Computed values

Crystal  Symmetry  Theory  Remark  Result  experiment
NaPbBiTe3  #8  r2SCAN+rVV10  -  net magnetic moment μ 0.0 μB per atom  -
NaBa2Ag3S4  #115  r²SCAN  -  formation enthalpy -1.2 eV/atom  -
Mn4As2Te  R-3m  HSE  -  computed minimum direct energy gap 2.03 eV; crystallographic density Dx 5.57 g/cm^3  -
Ba2Cd(BO3)2  #166  DD-r2SCANH with spin-orbit coupling  -  computed band-gap energy 6.6 eV  -
Bi2CuMnO6  #1  r²SCAN  -  formation enthalpy -1.4 eV/atom  -
cinnabar HgTe  #152  rVV10  -  formation enthalpy -0.1 eV/atom  HgTe (F-43m): formation enthalpy -33.9 kJ/mol (298 K)
Ni6CuBe2  Immm  r²SCAN  -  crystallographic density Dx 8.02 g/cm^3; signed distance to the hull of all other phases (positive above) 124 meV/atom; atomization energy per atom 4.46 eV/atom; density of states at the Fermi energy 0.85 per eV per atom  -
Ti6O11  #12  r²SCAN  the magnetic order is undecided  largest atom-resolved magnetic moment 0.32 μB; μ0M 0.12 T; magnitude of the spin polarization at the Fermi level 99 %; energy of the lowest non-ferromagnetic order relative to the ferromagnetic state 3 meV per magnetic atom  -
AsTe  #12  vdW-DF-cx  -  formation enthalpy 0.1 eV/atom  -
NaVS2  R3m  r²SCAN  -  crystallographic density Dx 3.15 g/cm^3; signed distance to the hull of all other phases (positive above) 20 meV/atom; atomization energy per atom 4.22 eV/atom  -
MoF3  #123  r²SCAN  -  atomic volume 17 Å3/atom  MoF3 (Pm-3m): volume 14.81 Å³/atom (diffraction)
LiMn3O6  #12  r2SCAN+U  -  largest atom-resolved magnetic moment 3.35 μB; μ0M 0.00 T; energy of the lowest non-ferromagnetic order relative to the ferromagnetic state -10 meV per magnetic atom  -
SrMnSi2O6  #44  r2SCAN+U  -  formation enthalpy -2.7 eV/atom  -
BaP2N4  #216  DD-r2SCANH with spin-orbit coupling  -  DD-r²SCANH direct–fundamental gap difference Eg,dir − Eg 0.02 eV  -
MgTi2H7  #166  GGA-PBE  -  crystallographic density Dx 3.12 g/cm^3; signed distance to the hull of all other phases (positive above) 71 meV/atom; atomization energy per atom 3.07 eV/atom; density of states at the Fermi energy 0.40 per eV per atom  -
Cs12Ag2S5  #44  GGA-PBE  -  atomic volume 53 Å3/atom  -
K2Co(HPO3)2·2H2O  #12  r²SCAN  -  net magnetic moment μ 0.0 μB per atom  -
Ag2TcI6  #148  HSE06+D3  -  formation enthalpy -0.2 eV/atom  -
LiMn2Sn2S8  #5  r²SCAN  the magnetic order is undecided  net magnetic moment μ 0.2 μB per atom  -
CaNi3P2  #164  r²SCAN  -  net magnetic moment μ 0.0 μB per atom  -
Ba3ZrSb2As3  #193  r²SCAN  -  atomic volume 32 Å3/atom  -
pyrite-type MnSe2  #205  r²SCAN  -  largest atom-resolved magnetic moment 4.35 μB; μ0M 0.00 T; energy of the lowest non-ferromagnetic order relative to the ferromagnetic state -111 meV per magnetic atom  ordered moment 5 μB (pyrite, for Mn); MnSe2 (P-3m1): saturation moment per atom 1.3 μB (monolayer, film, approximate, MBE-grown on GaSe-seeded GaAs)
BiAu3O2Br2  #12  HSE  -  computed band-gap energy 1.8 eV  -
Li2Zn3  #213  r²SCAN  -  net magnetic moment μ 0.0 μB per atom  -
CsV2F7  Cmcm  r2SCAN+rVV10  -  largest atom-resolved magnetic moment 1.61 μB; μ0M 0.00 T; energy of the lowest non-ferromagnetic order relative to the ferromagnetic state -18 meV per magnetic atom  -
Pb2Fe3O6Cl  #2  r2SCAN+U  the magnetic order is undecided  largest atom-resolved magnetic moment 3.96 μB; μ0M 0.29 T; energy of the lowest non-ferromagnetic order relative to the ferromagnetic state -5.2 meV per magnetic atom  -
HoRhSn  #189  r²SCAN  -  crystallographic density Dx 10.36 g/cm^3; signed distance to the hull of all other phases (positive above) -90 meV/atom; density of states at the Fermi energy 0.58 per eV per atom  -
AgFe2O4  C2/m  r2SCAN+U  -  formation enthalpy -1.1 eV/atom  -
Yb2ZrS4  #12  r²SCAN  -  largest atom-resolved magnetic moment 0.20 μB; μ0M 0.00 T; energy of the lowest non-ferromagnetic order relative to the ferromagnetic state -5.2 meV per magnetic atom  -
GaHCl2  P-1  r2SCAN+rVV10  -  net magnetic moment μ 0.0 μB per atom  -
MgVO2(OH)2  #9  HSE  -  computed minimum direct energy gap 2.71 eV  -
La2ThGeSe3  Cc  r2SCAN+rVV10  -  net magnetic moment μ 0.0 μB per atom  -